DFT (PBEsol) gives CSi4Sn [Imm2, no. 44] (ε_biax = -2.4% in the (001) plane) a density of states within about 0.2 eV of the Fermi energy of 0.247 states/eV per atom, a strain energy Es of 10.89 meV atom⁻¹ and an average of the two in-plane principal stresses (tension taken as positive) of -4.111 GPa.
DFT (PBEsol) predicts that Cd5S3SeTe [R3m, no. 160] (remark: doubtful) has a density of states within about 0.2 eV of the Fermi energy of 0.149 states/eV per atom.
optB88-vdW gives AgPd [P21/m, no. 11] a density of states within about 0.2 eV of the Fermi energy of 0.448 states/eV per atom and a mean Fermi speed of 5.795 10⁵ m/s.
BEEF-vdW gives AuHfNi2Zr [Cmmm, no. 65] (ε_biax = +2% in the (001) plane, all other strains zero) (remark: doubtful) a density of states within about 0.2 eV of the Fermi energy of 0.696 states/eV per atom.
optPBE-vdW gives AgCo6Ni [P4/mmm, no. 123] a density of states within about 0.2 eV of the Fermi energy of 1.234 states/eV per atom, a DOS spin polarization near EF of -76.40 % and a largest local spin magnetic moment μ_spin of 1.709 Bohr magnetons.
vdW-DF2 gives Ag2Ni2Sn3 [Amm2, no. 38] a density of states within about 0.2 eV of the Fermi energy of 0.644 states/eV per atom.
WC gives D019 Fe3Ga [P63/mmc, no. 194] a density of states within about 0.2 eV of the Fermi energy of 0.807 states/eV per atom, a DOS spin polarization near EF of 19.49 % and a largest local spin magnetic moment μ_spin of 2.122 Bohr magnetons. Measurements on Fe3Ga (Fm-3m) find an ordered moment of 2.5 μB (for Fe).
r2SCAN meta-GGA gives AlAuNiPd3 [P-6m2, no. 187] (constrained to the NiAuPd3In lattice) a density of states within about 0.2 eV of the Fermi energy of 0.458 states/eV per atom.
r2SCAN meta-GGA gives ClK2N2 [C2/m, no. 12] (uniaxial [100] strain of +0.75%) a density of states within about 0.2 eV of the Fermi energy of 0.531 states/eV per atom, a strain energy Es of 0.067 meV atom⁻¹ and a uniaxial stress σ (positive in tension) of 0.155 GPa.
DFT (PBEsol) gives cobalt digermanide [P42/mnm, no. 136] (ε_biax = +2% in the (001) plane) a density of states within about 0.2 eV of the Fermi energy of 0.581 states/eV per atom, a strain energy Es of 8.307 meV atom⁻¹ and an average of the two in-plane principal stresses (tension taken as positive) of 3.889 GPa.
rMS-RPBEl predicts that CaCu6Si2 [P4/mmm] has a density of states within about 0.2 eV of the Fermi energy of 0.281 states/eV per atom.
HSE06 hybrid DFT predicts that IrW [Cmmm, no. 65] (sheared by +1.5% between the [001] and [100] axes) has a density of states within about 0.2 eV of the Fermi energy of 0.536 states/eV per atom, a mean Fermi speed of 4.838 10⁵ m/s, a strain energy Es of 2.014 meV atom⁻¹ and a shear stress of 2.915 GPa.
DFT-LDA gives Ag3In5 [Pmmm, no. 47] a density of states within about 0.2 eV of the Fermi energy of 0.359 states/eV per atom.
LDA (VWN) gives AsS2 [P-3m1, no. 164] a density of states within about 0.2 eV of the Fermi energy of 0.451 states/eV per atom and a mean Fermi speed of 4.977 10⁵ m/s.
r2SCAN meta-GGA predicts that Au3InNi [I4mm, no. 107] (ε_biax = +1% in the (100) plane) has a density of states within about 0.2 eV of the Fermi energy of 0.503 states/eV per atom, a strain energy Es of 0.295 meV atom⁻¹ and an average of the two in-plane principal stresses (tension taken as positive) of 0.343 GPa.
r2SCAN+rVV10 gives Hf2VS2Se4 [P3m1] (on the lattice of Hf2TaS2Se4) a density of states within about 0.2 eV of the Fermi energy of 0.231 states/eV per atom, a DOS spin polarization near EF of 73.28 % and a largest local spin magnetic moment μ_spin of 1.428 Bohr magnetons.
optB88-vdW gives titanium monoantimonide [P213, no. 198] a density of states within about 0.2 eV of the Fermi energy of 0.553 states/eV per atom.
MS1 gives Cr6GaP [Pm-3, no. 200] a density of states within about 0.2 eV of the Fermi energy of 0.632 states/eV per atom.
r2SCAN+rVV10 predicts that PtSnTe4 [C2/m, no. 12] has a density of states within about 0.2 eV of the Fermi energy of 0.134 states/eV per atom.
DFT (PBEsol) gives CCa3 [Cmme, no. 67] a density of states within about 0.2 eV of the Fermi energy of 0.825 states/eV per atom.
r2SCAN meta-GGA predicts that CoSiTi [P-62m, no. 189] (ε_biax = -4.5% in the (10-10) plane, all other strains zero) has a density of states within about 0.2 eV of the Fermi energy of 0.658 states/eV per atom, a strain energy Es of 88.30 meV atom⁻¹ and an average of the two in-plane principal stresses (tension taken as positive) of -26.82 GPa.
HSE06 hybrid DFT predicts that CaMg2La [Fm-3m] has a density of states within about 0.2 eV of the Fermi energy of 0.727 states/eV per atom and a mean Fermi speed of 4.736 10⁵ m/s.
MGGAC gives bismuth-I (uniaxial [11-20] strain of -0.75%) (remark: doubtful: the k-mesh, or the interpolation on it, may be too coarse) a density of states within about 0.2 eV of the Fermi energy of 0.055 states/eV per atom.
DFT (PBEsol) predicts that MgCo6GaC2 [Fm-3m] (+3% uniaxial strain along [111]) has a density of states within about 0.2 eV of the Fermi energy of 0.742 states/eV per atom, a DOS spin polarization near EF of -28.89 %, a largest local spin magnetic moment μ_spin of 0.174 Bohr magnetons, a strain energy Es of 7.111 meV atom⁻¹ and a uniaxial stress σ (positive in tension) of 7.415 GPa.